Computed values

formula  space group  method  computed energy band gap [eV]  measured
rhombohedral intermetallic PdCu  R3̄m  HSE06  0.0  PdCu (Pm-3m): band gap 0 eV (metallic, no gap)